First-principles data

Compound, Symmetry, System, Theory, Remark, Result, observed
strontium gallium tantalate, I4/m, -0.5% biaxial strain in the (001) plane, DFT (PBE), -, total (electronic + ionic) dielectric constant 29.5, "unstrained Sr2GaTaO6 (phase not stated): static permittivity 27 (ceramic, microwave frequency)"
ordered Rb0.5K0.5Br0.5I0.5, P4/mmm, +1.2% biaxial strain in the (001) plane, PBE0, -, theoretical bandgap energy 5.67 eV, -
K5NaS3, P-62m, -, DFT (PBE), doubtful, hole effective mass (harmonic mean over directions) 0.912 m0, -
Cr1 Mo4 N6 Nb1, P3m1, -, DFT (PBE), -, volume 10.0 Å³ per atom, -
wurtzite aluminum monophosphide, P63mc, -, MACE-MPA-0 (machine-learned potential), -, enthalpy of formation -0.63 eV/atom, "AlP (cubic, F-43m): formation enthalpy -164.4 kJ/mol (298 K)"
ordered AlAs0.75Sb0.25, Cm, +1% biaxial strain in the (010) plane, SevenNet-l3i5+D3(BJ) (machine-learned potential), -, volume 24.9 Å³ per atom, -
ordered ZnGa1.5Al0.5O4, R-3m, +0.75% biaxial strain in the (0001) plane, DFT (PBEsol), doubtful, hole effective mass (harmonic mean over directions) 2.078 m0, -
B6 Ba2 Cd1 O12, R-3, +4.5% shear strain between [1-100] and [0001], HSE06@PBE, -, theoretical bandgap energy 5.98 eV, "unstrained B6 Ba2 Cd1 O12 (R-3): band gap 4.59 eV (powder, UV-vis-NIR diffuse reflectance)"
caesium iodide, P63/mmc, at 1 GPa, DFT (PBE), -, elastic stiffness constant C33 21.33 GPa; elastic stiffness constant C44 8.94 GPa, -
titanium(IV) oxide, P6222, +2% biaxial strain in the (10-10) plane, DFT (PBE), without LO-TO splitting, maximum zone-center phonon frequency (no LO-TO splitting) 946 1/cm, "unstrained TiO2 (rutile, P42/mnm): highest zone-centre phonon 826 cm⁻¹ (Raman-active B2g mode)"
Co2 O14 Sr5 V3, P-3m1, -, PBE+U, -, lattice constant a 5.713 Å; c 11.75 Å, -
Co7 Fe1, P-6m2, -0.8% biaxial strain in the (0001) plane, SevenNet-l3i5 (machine-learned potential), -, volume 10.7 Å³ per atom, -
WO3, P4/nmm, "-3% biaxial strain in the (001) plane, other dimensions held", DFT (PBEsol), -, ⟨σ∥⟩ (tension positive) -17.68 GPa, -
2H-barium manganese trioxide, P63/mmc, -, DFT (PBEsol), not the ground state, net spin moment 0.60 μB per atom, -
ordered InGa0.5Al0.5O3, P-6m2, -0.8% uniaxial strain along [0001], DFT (PBE), -, average electron effective mass 0.22 m0, -
Ir1 Na8 O8 Pt1, P4/m, -, vdW-DF2, "doubtful: a missing or small moment may come from starting with too little spin, or none", theoretical bandgap energy 0.00 eV, -